Calculated properties

Q: What does MACE-MPA-0 (machine-learned potential) give for Ni7Si4 in P-6m2 (-0.5% biaxial strain in the (0001) plane)?
A: The cell volume per atom is 11.5 Å³/atom.

Q: What does PET-OMAD-S (machine-learned potential) give for CsPbSnI5 in Fmmm (-0.5% uniaxial strain along [010])?
A: The cell volume per atom is 38.9 Å³/atom.

Task: estimate the PET-OMAD-S (machine-learned potential) result for InGa3Al2P2As4 in #1 (P1 atomic arrangement with 50% mixed pairs).
Answer: cell volume per atom 22.7 Å³/atom

In experiments on Li3PO4 (Pmn21), the volume is 9.72 Å³/atom (diffraction).
Task: estimate the GGA-PBEsol result for β-Li3PO4 in #31.
Answer: cell volume per atom 9.6 Å³/atom

Task: estimate the PET-OMat-S+D3(BJ) (machine-learned potential) result for In2SSe2 in P-3m1 (-1% biaxial strain in the (0001) plane).
Answer: cell volume per atom 24.1 Å³/atom

Q: What does rev-vdW-DF2 give for GeSnO2 in #129 (under an applied pressure of 8 GPa)?
A: The cell volume per atom is 13.9 Å³/atom.

Task: estimate the GGA-PBEsol result for Ca2TiSnO6 in Pmm2.
Answer: cell volume per atom 12.8 Å³/atom

Task: estimate the GGA-PBE result for HfTa2ZrSi4 in #25.
Answer: cell volume per atom 17.1 Å³/atom

Task: estimate the GFN1-xTB (tight binding) result for Co3NiSi4 in #146.
Answer: cell volume per atom 11.7 Å³/atom

Q: What does r²SCAN give for Al5YN6 in #123?
A: The cell volume per atom is 9.6 Å³/atom.

Task: estimate the MACE-MPA-0 (machine-learned potential) result for Al3GaAs4 in #215 ((111) biaxial strain, ε = -1.5%).
Answer: cell volume per atom 23.0 Å³/atom

Q: What does GGA-PBE give for CdZnAl4O8 in #216 (uniaxially strained by +1.5% along [110])?
A: The cell volume per atom is 10.4 Å³/atom.

Q: What does LDA give for ZrPCl in #156 ((0001) biaxial strain, ε = -1.6%)?
A: The cell volume per atom is 21.4 Å³/atom.

Q: What does MACE-MPA-0 (machine-learned potential) give for Ga2AlAs3 in P3m1?
A: The cell volume per atom is 23.5 Å³/atom.

Task: estimate the GGA-PBEsol result for Ti8C5 in R-3m (+1.5% biaxial strain in the (0001) plane).
Answer: cell volume per atom 12.3 Å³/atom

Task: estimate the GGA-PBE result for BaZnSe2 in P3m1 (at 2 GPa).
Answer: cell volume per atom 32.4 Å³/atom

In the lab, ZrSiO4 (I41/amd) shows a volume of 10.94 Å³/atom (diffraction).
Q: What does GGA-PBEsol give for ZrSiO4 in #216?
A: The cell volume per atom is 23.3 Å³/atom.

Experimentally, AuAl2 (Fm-3m) at ambient pressure has a volume of 18.00 Å³/atom (diffraction).
Q: What does GGA-PBEsol give for purple plague (AuAl2) in #225 (under an applied pressure of 20 GPa)?
A: The cell volume per atom is 15.9 Å³/atom.

Task: estimate the GGA-PBE result for MgY2C2 in P-6m2.
Answer: cell volume per atom 18.4 Å³/atom

Task: estimate the rev-vdW-DF2 result for PbWS2Te2 in P3m1.
Answer: cell volume per atom 24.1 Å³/atom

Q: What does MACE-MPA-0 (machine-learned potential) give for BaCaNb2O6 in #225?
A: The cell volume per atom is 13.7 Å³/atom.

Task: estimate the GGA-PBE result for Sn3PtS8 in R-3m (+1.6% biaxial strain in the (0001) plane).
Answer: cell volume per atom 24.4 Å³/atom

As measured, unstrained BN (P63/mmc) has a volume of 9.04 Å³/atom (diffraction).
Task: estimate the rev-vdW-DF2 result for h-BN in #194 (uniaxially strained by -0.8% along [1-100]).
Answer: cell volume per atom 8.9 Å³/atom

Task: estimate the PET-OMat-S+D3(BJ) (machine-learned potential) result for HgMg3S3Se in #156.
Answer: cell volume per atom 24.0 Å³/atom

Task: estimate the MACE-MPA-0 (machine-learned potential) result for Sr2HfZrO6 in #87.
Answer: cell volume per atom 14.2 Å³/atom

Task: estimate the GGA-PBEsol result for IrCo2NiCu4 in #123.
Answer: cell volume per atom 11.4 Å³/atom

Task: estimate the Stillinger-Weber (force field) result for Zn2SSe in #115.
Answer: cell volume per atom 21.5 Å³/atom

Task: estimate the GGA-PBEsol result for LaPd2Sb2 in #129 ((100) biaxial strain, ε = -1%).
Answer: cell volume per atom 22.1 Å³/atom

Task: estimate the optB88-vdW result for SnMoS3Se in #156 (under an applied pressure of 3 GPa).
Answer: cell volume per atom 20.2 Å³/atom

Experiment gives Sr3CdPtO6 (R-3c) a volume of 14.14 Å³/atom (293 K, diffraction).
Q: What does GGA-PBE give for Sr3CdPtO6 in R-3c?
A: The cell volume per atom is 14.7 Å³/atom.

Task: estimate the GGA-PBEsol result for Mg5Cd3S8 in P-42m.
Answer: cell volume per atom 23.3 Å³/atom

Measurements on unstrained Pd3Sn (Pm-3m) find a volume of 15.61 Å³/atom (diffraction).
Q: What does GGA-PBEsol give for Pd3Sn in #59 ((100) biaxial strain, ε = +0.8%)?
A: The cell volume per atom is 15.8 Å³/atom.